According to DFT-PBEsol, Al$_2$PAs (space group P3m1, no. 156) (+1.2% biaxial strain parallel to (0001)) has an isotropic shear modulus μ (Hill approximation) of 40.89 GPa, a VRH-averaged elastic modulus E of 103.5 GPa, an elastic tensor component C$_{11}$ of 132.4 GPa, an elastic tensor component C$_{12}$ of 49.14 GPa and an elastic tensor component C$_{13}$ of 36.49 GPa.

At the DFT-PBEsol level, AlBaGeH (space group P3m1, no. 156) (-1% biaxial strain parallel to (0001)) shows an isotropic shear modulus μ (Hill approximation) of 40.74 GPa, a VRH-averaged elastic modulus E of 97.83 GPa, an elastic tensor component C$_{11}$ of 136.7 GPa, an elastic tensor component C$_{12}$ of 34.85 GPa and an elastic tensor component C$_{13}$ of 27.77 GPa.

At the DFT-PBEsol level, Na$_2$O (space group Fm$\bar{3}$m, no. 225) shows an isotropic shear modulus μ (Hill approximation) of 32.09 GPa, a VRH-averaged elastic modulus E of 78.89 GPa, an elastic tensor component C$_{11}$ of 107.8 GPa, an elastic tensor component C$_{12}$ of 18.92 GPa and an elastic tensor component C$_{44}$ of 25.76 GPa.

At the PET-OMAD-S (machine-learned potential) level, InI (space group Cmcm, no. 63) (P = 2 GPa) shows an isotropic shear modulus μ (Hill approximation) of 12.66 GPa, a VRH-averaged elastic modulus E of 33.36 GPa, a polycrystalline Poisson's ratio ν (Hill average) of 0.318, an isotropic aggregate V$_P$ of 2.739 km/s, a transverse sound velocity v$_t$ of the polycrystalline aggregate of 1.416 km/s and an elastic Debye temperature θ$_D$ of 149.0 K.

According to MACE-MPA-0 (machine-learned potential), CuY (space group Pm$\bar{3}$m, no. 221) has an isotropic shear modulus μ (Hill approximation) of 34.52 GPa, a VRH-averaged elastic modulus E of 89.12 GPa, an elastic tensor component C$_{11}$ of 108.3 GPa, an elastic tensor component C$_{12}$ of 52.38 GPa, an elastic tensor component C$_{44}$ of 39.76 GPa and a polycrystalline Poisson's ratio ν (Hill average) of 0.291. When it is measured, the C11 is 116 GPa, the C12 is 48.4 GPa (300 K, experiment quoted from Morris et al. 2004), the C44 is 32.3 GPa (300 K, experiment quoted from Morris et al. 2004) and the Poisson's ratio is 0.3 (from measured elastic constants).

According to PET-OMAD-S (machine-learned potential), L10 AuPd has an isotropic shear modulus μ (Hill approximation) of 36.47 GPa, a VRH-averaged elastic modulus E of 102.4 GPa, a highest phonon frequency at q = 0 for the cell used in the calculation of 195.1 1/cm, a ΔE$_{mix}$ vs. Fm$\bar{3}$m Pd and Fm$\bar{3}$m Au of -85.65 meV/atom, a polycrystalline Poisson's ratio ν (Hill average) of 0.404 and an isotropic aggregate V$_P$ of 3.750 km/s.

According to PET-OMAD-S (machine-learned potential), Zr3ScRu4 (space group Im-3m) has an isotropic shear modulus μ (Hill approximation) of 79.93 GPa, a VRH-averaged elastic modulus E of 208.0 GPa, a highest phonon frequency at q = 0 for the cell used in the calculation of 262.6 1/cm, a ΔE$_{mix}$ vs. Pm$\bar{3}$m ZrRu and Pm$\bar{3}$m ScRu of -50.26 meV/atom, a polycrystalline Poisson's ratio ν (Hill average) of 0.301 and an isotropic aggregate V$_P$ of 5.566 km/s.

According to DFT-PBEsol, LiI (space group Fm$\bar{3}$m, no. 225) has an isotropic shear modulus μ (Hill approximation) of 15.00 GPa, a VRH-averaged elastic modulus E of 36.85 GPa, an elastic tensor component C$_{11}$ of 42.52 GPa, an elastic tensor component C$_{12}$ of 12.69 GPa and an elastic tensor component C$_{44}$ of 15.05 GPa. In experiments on LiI (Fm-3m), the shear modulus is 10.89 GPa (rock salt, single crystal, 295 K, Hill average of single-crystal constants, ultrasonic pulse), the Young's modulus is 27.45 GPa (NaCl structure, polycrystal, 298 K, Voigt-Reuss-Hill average of single-crystal constants, from single-crystal elastic constants), the C11 is 29.07 GPa (NaCl structure, single crystal, 298 K, adiabatic, ultrasonic), the C12 is 14 GPa (300 K) and the C44 is 13.5 GPa (single crystal, 298 K).

According to PET-OMAD-S (machine-learned potential), RhIr$_3$ (space group Pm$\bar{3}$m, no. 221) has an isotropic shear modulus μ (Hill approximation) of 238.3 GPa, a VRH-averaged elastic modulus E of 587.7 GPa, a highest phonon frequency at q = 0 for the cell used in the calculation of 213.1 1/cm, a ΔE$_{mix}$ vs. Fm$\bar{3}$m Ir and Fm$\bar{3}$m Rh of -8.276 meV/atom, a polycrystalline Poisson's ratio ν (Hill average) of 0.233 and an isotropic aggregate V$_P$ of 5.810 km/s.

At the DFT-PBEsol level, AlY$_2$N$_3$ (space group P$\bar{3}$m1, no. 164) shows an isotropic shear modulus μ (Hill approximation) of 96.86 GPa, a VRH-averaged elastic modulus E of 247.7 GPa, an elastic tensor component C$_{11}$ of 320.9 GPa, an elastic tensor component C$_{12}$ of 136.2 GPa and an elastic tensor component C$_{13}$ of 96.69 GPa.

According to MEAM (force field), Al (space group Fm$\bar{3}$m, no. 225) has an isotropic shear modulus μ (Hill approximation) of 29.37 GPa, a VRH-averaged elastic modulus E of 78.46 GPa, an elastic tensor component C$_{11}$ of 114.6 GPa, an elastic tensor component C$_{12}$ of 62.05 GPa, an elastic tensor component C$_{44}$ of 31.65 GPa and a polycrystalline Poisson's ratio ν (Hill average) of 0.336. When Al (Fm-3m) is measured, the shear modulus is 25 GPa (fcc, 298 K), the Young's modulus is 69 GPa (wire), the C11 is 112 GPa (single crystal, 293 K), the C12 is 61.3 GPa (cubic, single crystal, 298 K), the C44 is 28.5 GPa (fcc) and the Poisson's ratio is 0.33 (cast).

According to PET-OMAD-S (machine-learned potential), antifluorite Rb$_2$Te (space group Fm$\bar{3}$m, no. 225) has an isotropic shear modulus μ (Hill approximation) of 5.93 GPa, a VRH-averaged elastic modulus E of 15.35 GPa, an elastic tensor component C$_{11}$ of 21.12 GPa, an elastic tensor component C$_{12}$ of 8.05 GPa, an elastic tensor component C$_{44}$ of 5.56 GPa and a polycrystalline Poisson's ratio ν (Hill average) of 0.294.